Calculated properties

Crystal & Symmetry & System & Functional & Remark & Result & experimental value \\
\hline
ZrIr2Co & P4/mmm & -3.6% biaxial strain in the (100) plane & WC & doubtful: the average over energy may be far from the value at the Fermi level itself, and can even change the other way & density of states within about 0.2 eV of the Fermi level 0.881 states/eV per atom & - \\
BaScAuTe$_{3}$ & Cmcm & - & r²SCAN & - & formation energy -1.3 eV/atom & - \\
Sr$_{2}$Pt$_{3}$LiAs$_{4}$ & P-4m2 & - & PBEsol & - & volume 20 Å³/atom & - \\
TeAsI & P2$_{1}$/m & - & HSE06+D3 & - & volume 33 Å³/atom & - \\
CsScS$_{2}$ & P6$_{3}$/mmc & - & r²SCAN & - & bulk modulus 50 GPa & - \\
C12H8Br2AgN4 & P-1, no. 2 & constrained to the C12H8Br2CuN4 lattice & HSE06+D3(BJ) & doubtful: a missing or small moment may come from starting with too little spin, or none & theoretical band gap 0.0 eV & - \\
NbWB$_{2}$ & P1 & 55% unlike-species pairs, P1 ordering & r²SCAN & - & density 11.44 g/cm³; mean distance to the nearest neighbour 2.106 Å; lattice constant a 5.545 Å; lattice constant b 5.549 Å; lattice constant c 6.464 Å & - \\
Ti$_{4}$MoPt$_{3}$ & P4/mmm & - & PET-OMat-S (machine-learned potential) & - & lowest optical phonon at the zone centre (negative if imaginary) 54.10 cm⁻¹ & - \\
AuIn$_{2}$ & Pnma & - & PBEsol & - & theoretical band gap 0.0 eV & AuIn2 (Fm-3m): band gap 0 eV (a metal, no gap) \\
2H-gallium(II) sulfide & - & [11-20], [1-100] shear strain component = +6.75% & rev-vdW-DF2 & - & theoretical band gap 1.2 eV & unstrained GaS (P63/mmc): band gap 2.5 eV \\
CrF3 & Pm-3m & - & PBEsol & - & theoretical band gap 0.0 eV & - \\
Hf$_{3}$TiFe$_{8}$ & R3m & biaxially strained by -0.75% in the (10-10) plane & r²SCAN & doubtful & volume 14 Å³/atom & - \\